Computed values

Y3Mg4Ga2 in P-62m | r²SCAN | net magnetic moment μ 0.00 Bohr magnetons per atom
ZnMnNCl in P3m1 | r2SCAN+rVV10 | net magnetic moment μ 0.00 Bohr magnetons per atom
RbNaPtAs2 in Cmcm | HSE | calculated electronic band gap 1.41 eV
Na5AlO4 (sodium aluminum oxide) in C2/c | GGA-PBE | V/N 13.8 Å3/atom [measured: Na5AlO4 (Pbca): volume 13.29 Å³/atom (diffraction)]
Co2BeSi in Fm-3m | GGA-PBEsol | ρ 6.89 g cm⁻³ | Fermi-level density of states 0.34 per eV per atom
YBC3 in Pbam | GGA-PBE | formation energy per atom -0.25 eV/atom
cubic Ca3N2 | r2SCAN+rVV10 | formation energy per atom -1.00 eV/atom [measured: formation enthalpy -431 kJ/mol, or -0.893 eV/atom (298 K)]
FeThI5Br in C2/m | r2SCAN+U | net magnetic moment μ 0.00 Bohr magnetons per atom
Sc2Pt3Si2 (scandium platinum silicide) in Pbam | GGA-PBE | V/N 16.3 Å3/atom [measured: volume 15.87 Å³/atom (298 K, diffraction)]
Fe2ScO6 in P-31m | GGA-PBE | formation energy per atom -1.81 eV/atom
Pb2TeO5 in C2/c | r²SCAN | net magnetic moment μ 0.00 Bohr magnetons per atom
K3Ag2O4 (potassium silver oxide) in C2/m | r²SCAN | calculated direct band gap 0.91 eV
CaLuMg2Ni8 in R3m | r²SCAN (remark: the magnetic order is undecided) | largest atomic magnetic moment 0.31 Bohr magnetons | μ0M 0.14 T | unsigned degree of spin polarisation at EF 61 % | ferromagnetic stabilization energy relative to the lowest competing magnetic order 2 meV per magnetic atom
BaMgMnGe2 (barium magnesium manganese germanide) in I-4m2 | r²SCAN | largest atomic magnetic moment 4.12 Bohr magnetons | μ0M 0.00 T | unsigned degree of spin polarisation at EF 0.0 % | ferromagnetic stabilization energy relative to the lowest competing magnetic order -7 meV per magnetic atom
NaLiO (sodium lithium oxide) in Pnma | r²SCAN | ρ 2.61 g cm⁻³ | energy relative to competing phases 39 meV atom⁻¹ | cohesive energy (E_coh) 3.46 eV/atom
Li2BeO2 (lithium beryllium oxide) in Amm2 | HSE | calculated electronic band gap 4.50 eV
K5Ni2F12 (potassium nickel fluoride) in R3m | r2SCAN+U | ρ 2.94 g cm⁻³
K3Cu3AlF12 in R-3m | r2SCAN+rVV10 | V/N 17.6 Å3/atom
Pb2BrF3 in Pmn21 | optB86b-vdW | net magnetic moment μ 0.00 Bohr magnetons per atom
2H-CsNiF3 | r2SCAN+U | formation energy per atom -2.62 eV/atom
CsTl2SbF6 in R3 | HSE | calculated electronic band gap 4.58 eV
Li2Mg(CO3)2 in R3, no spin | HSE | V/N 9.5 Å3/atom
intermetallic SrGdBi in I4/mmm | r2SCAN+rVV10 | largest atomic magnetic moment 7.66 Bohr magnetons | μ0M 0.93 T | unsigned degree of spin polarisation at EF 39 % | ferromagnetic stabilization energy relative to the lowest competing magnetic order 8 meV per magnetic atom
Pb3TiO6 (lead titanium oxide) in R3 | HSE | V/N 19.1 Å3/atom
MgAl2TiO6 (magnesium aluminum titanium oxide) in R3 | DD-RSH-CAM | calculated excess of the smallest direct bandgap over the fundamental bandgap at the DD-RSH-CAM level 0.04 eV
LiScZrO4 (lithium scandium zirconium oxide) in Pca2_1 | HSE | calculated direct band gap 5.73 eV
NaBO2 in R-3c, metal: Na | r²SCAN | reductive stability limit versus sodium metal 0.39 V | first-step Na uptake capacity 233 mAh/g | Vox vs. Na 3.02 V | specific capacity for sodium removal in the first oxidation step 204 mAh/g
Ba4Mg3(CO3)6(C2O4) in C2 | PBE0 | V/N 12.6 Å3/atom
Cs2RbTaS4 in P212121 | HSE | calculated electronic band gap 3.91 eV
VO2 (vanadium oxide) in Pmn2_1 | PBE+U | ρ 4.53 g cm⁻³ [measured: VO2 (monoclinic, P21/c): density 4.65 g/cm³ (X-ray density)]
CrPCl8 in C2/c | r2SCAN+rVV10 (remark: the magnetic order is undecided) | largest atomic magnetic moment 2.66 Bohr magnetons | μ0M 0.14 T | ferromagnetic stabilization energy relative to the lowest competing magnetic order 0.0 meV per magnetic atom
ordered Sr0.75Ca1.25Bi in P4mm | r²SCAN | net magnetic moment μ 0.00 Bohr magnetons per atom